DFT results

Formula  Space group  System  Theory  Remark  Result  experimental value
InGa2Al5N8  Pmm2  -  RS-DDH  -  calculated maximum gap around the Fermi energy 3.402 eV; calculated HOMO-LUMO gap 3.402 eV  -
SrSb2Se4  Fdd2  P-on-Se substitution (PSe) (4-fold site), 1/16 substitution  hybrid DFT (HSE06)  -  calculated maximum gap around the Fermi energy 1.303 eV; calculated HOMO-LUMO gap 0.000 eV  -
monoclinic HfO2  -  Sn-on-Hf substitution (SnHf), 1/8 substitution  DD-r2SCANH  -  calculated maximum gap around the Fermi energy 6.156 eV; calculated HOMO-LUMO gap 6.156 eV  undoped HfO2 (P21/c): band gap 5.9 eV
NbOCl2Br  C2  Te-on-Br substitution (TeBr), 1/6 substitution  MS1  -  calculated maximum gap around the Fermi energy 0.596 eV; calculated HOMO-LUMO gap 0.596 eV  -
Cu2HgSnS4  I-42m  -  hybrid DFT (HSE06)  -  calculated maximum gap around the Fermi energy 0.730 eV; calculated HOMO-LUMO gap 0.730 eV  band gap 0.83 eV (powder, UV/Vis/NIR diffuse reflectance)
stannite Cu2CdSnSe4  I-42m  Co substituting for Cu, 1 in 8  hybrid DFT (HSE06)  doubtful: the moment doesn't fit the electron count, so bands are partly filled on this k-mesh  calculated maximum gap around the Fermi energy 0.531 eV; calculated HOMO-LUMO gap 0.000 eV; total magnetic moment per cell 2.745 μB; largest single-site spin moment (m_max) 2.504 μB  undoped Cu2CdSnSe4 (tetragonal, I-42m): band gap 0.96 eV
MgZn7S4Se4  P3m1  neutral Li interstitial, 48-atom cell  optPBE-vdW  -  calculated maximum gap around the Fermi energy 1.262 eV; calculated HOMO-LUMO gap 0.000 eV  -
Al3PSb2  P3m1  -  r2SCAN+rVV10  -  calculated maximum gap around the Fermi energy 0.696 eV; calculated HOMO-LUMO gap 0.696 eV  -
CdK2AsH  P2_1/m  In-on-Cd substitution (InCd), 1/8 substitution  DFT (LDA)  -  calculated maximum gap around the Fermi energy 0.838 eV; calculated HOMO-LUMO gap 0.000 eV  -
scheelite-type CaMoO4  I41/a  Hf substituting for Ca, 1 in 4  DFT-PBEsol  doubtful: the moment doesn't fit the electron count, so bands are partly filled on this k-mesh  calculated maximum gap around the Fermi energy 2.651 eV; calculated HOMO-LUMO gap 0.000 eV  undoped CaMoO4 (I41/a): band gap 3.87 eV (powder, optical band gap)
AlScO3 perovskite  -  -  PBEsol+SOC  -  calculated maximum gap around the Fermi energy 4.653 eV; calculated HOMO-LUMO gap 4.653 eV  -
TiSi2C3  Cm  neutral vacancy on the Si sublattice (VSi) (site 2 of 4), 48-atom supercell  hybrid DFT (HSE06)  -  calculated maximum gap around the Fermi energy 0.900 eV; calculated HOMO-LUMO gap 0.900 eV  -
TiSiO4  F-43m  -  DD-r2SCANH  -  calculated maximum gap around the Fermi energy 8.697 eV; calculated HOMO-LUMO gap 8.697 eV  -
ordered Hf0.5Zr0.5O2  I4_1md  -  BEEF-vdW  -  calculated maximum gap around the Fermi energy 4.327 eV; calculated HOMO-LUMO gap 4.327 eV  -
chalcopyrite CuBSe2  -  Li-on-Cu substitution (LiCu), 1/10 substitution  DFT (r2SCAN)  -  calculated maximum gap around the Fermi energy 1.733 eV; calculated HOMO-LUMO gap 1.733 eV  -
Ti6O11Cl  Cm  dopants close together  DFT-PBEsol  -  calculated maximum gap around the Fermi energy 1.304 eV; calculated HOMO-LUMO gap 0.000 eV  -
CdGa2O4  P-42m  neutral Cd vacancy, 28-atom cell  hybrid DFT (HSE06)  doubtful  calculated maximum gap around the Fermi energy 2.047 eV  undoped CdGa2O4 (Fd-3m): band gap 3.5 eV (powder, diffuse reflectance)
AlAg2BSe4  I-4  -  M06-2X  -  calculated maximum gap around the Fermi energy 5.061 eV; calculated HOMO-LUMO gap 5.061 eV  -
AlGa2NP2  I-4m2  -  hybrid DFT (HSE06)  -  calculated maximum gap around the Fermi energy 1.491 eV; calculated HOMO-LUMO gap 1.491 eV  -
ordered Cd0.125Hg0.375Zn0.5Te  Pmm2  Al-on-Hg substitution (AlHg) (site 2 of 2), 1/6 substitution  DFT (LDA)  -  calculated maximum gap around the Fermi energy 0.392 eV; calculated HOMO-LUMO gap 0.000 eV  -
TlPO3  P21/c  neutral O vacancy (site 3 of 3), 40-atom cell  hybrid DFT (HSE06)  -  calculated maximum gap around the Fermi energy 4.890 eV; calculated HOMO-LUMO gap 4.890 eV  -
W4STe7  Pm  -  hybrid DFT (HSE06)  -  calculated maximum gap around the Fermi energy 1.022 eV; calculated HOMO-LUMO gap 1.022 eV  -
BaZrO3  I4/mcm  Ta substituting for Zr, 1 in 8  hybrid DFT (HSE06)  -  calculated maximum gap around the Fermi energy 4.455 eV; calculated HOMO-LUMO gap 0.000 eV  undoped BaZrO3 (perovskite, Pm-3m): band gap 5.0 eV (powder, optical spectroscopy)
SnHfSr2O6  P2_1/c  -  HISS  -  calculated maximum gap around the Fermi energy 7.012 eV; calculated HOMO-LUMO gap 7.012 eV  -